AgZnInF₆ (R3) by r2SCAN+rVV10 → electron effective mass for density of states calculations 0.46 m_0, DOS effective mass m_d* for holes 23.95 m_0, closest approach in energy of the next band to the lowest conduction band in the vicinity of the CBM 4.29 eV, lightest principal electron mass 0.46 m_0, electron effective mass in the heaviest direction 0.48 m_0, energy separation between the CBM and the opposite-spin conduction band edge 0.00 eV
SrIrO₃ (R3̄) by r²SCAN → incompressibility 138 GPa [observed: SrIrO3 (Pnma): bulk modulus = 187.1 GPa]
SrPtAg4 (P-6m2), (20-21) surface by GGA-PBEsol → surface energy per unit area 1.04 J m-2
Nb₆SnBi (Pm3̄) by r²SCAN → incompressibility 169 GPa
GeTe₃ (P3m1) by r²SCAN → theoretical density 6.09 g cm⁻³, decomposition energy ΔE_d (compound minus competing phases) 55 meV/atom, DOS at E_F 0.08 per eV per atom
titanium dinitride (P6̄m2) by r²SCAN → magnetic moment per atom 0.00 μ_B/atom
Ca₂MgPd₂ (Immm) by r²SCAN → spectral bandwidth of optical hyperbolicity 0.00 eV, C* 12, L* 79, CIELAB a* 9, color coordinate b* 7, minimum plasma energy over polarizations 4.57 eV
Na₈Pd₄TeS₇ (Cm) by rev-vdW-DF2 → formation energy from the elements -0.84 eV per atom
InGaS2 (R3m), (0001) surface by r2SCAN+rVV10 → surface energy per unit area 0.13 J m-2
Sc₂Ti₅Ge₂N₁₀ (P2/m) by r2SCAN+rVV10 → average volume per atom 10.4 Å³ per atom
ZnCo₂Te₄ (Fd3̄m) by r²SCAN → magnetic moment per atom 0.00 μ_B/atom
boehmite (aluminium oxyhydroxide) (Cmc2₁) by r²SCAN → incompressibility 111 GPa [observed: AlO(OH) (phase not stated): bulk modulus = 134 GPa]
LiBe₂GaTe₄ (I4̄2m) by HSEsol → theoretical energy band gap 2.00 eV
CsRb₈AuO (Cmcm), wavelength: 633, thickness: 10 by r2SCAN, from the optical spectrum → Drude plasma energy ħω_p 1.75 eV
Zr₂B₂N (011̄8) (R3̄m) by r²SCAN → WF 3.69 eV
stannite Cu₂HgSiTe₄, temperature: 300 by r2SCAN+rVV10 → lattice thermal conductivity κ_L in the c direction at room temperature from the phonon BTE with the r2SCAN functional 2.14 W/mK